Calculated properties

AlAsGeSe (space group No. 156) | RPA@r2SCAN | ΔH_f: -0.5 eV per atom
L12 NbRh3, -1.5% equibiaxial strain in (110) | HSE12 | lowest ω_opt(Γ) (< 0 if imaginary): 148.0 cm-1
scheelite-type CaMoO4 (space group No. 88) | PBEsol+U | volume per atom: 13 Å3/atom [lab value: volume = 12.99 Å³/atom (298 K, diffraction)]
SnSi3 (space group P3m1) | DFT (r2SCAN) | volume per atom: 23 Å3/atom
BeZn2CdTe4 (space group No. 111) | DFT (r2SCAN) | static relative permittivity: 10
AgBO2 (space group No. 9) | DFT (PBEsol) | speed of sound (shear waves, polycrystal): 1.633 km s⁻¹ | Debye temperature from elastic constants: 224.1 K
Y2CSe (space group No. 166) | DFT (r2SCAN) | unit cell dimension a: 3.770 Å | lattice constant c: 19.70 Å | mass density: 5.521 g/cm³ | average distance from each atom to its closest neighbor: 2.645 Å | avg. distance from Se to its 6 NNs: 2.924 Å
TiPtAl (space group No. 194), uniaxial ε_[11-20] = +2.4%, ε_⊥ = 0 | r2SCAN-L | density of states within about 0.2 eV of the Fermi energy: 0.678 states/eV per atom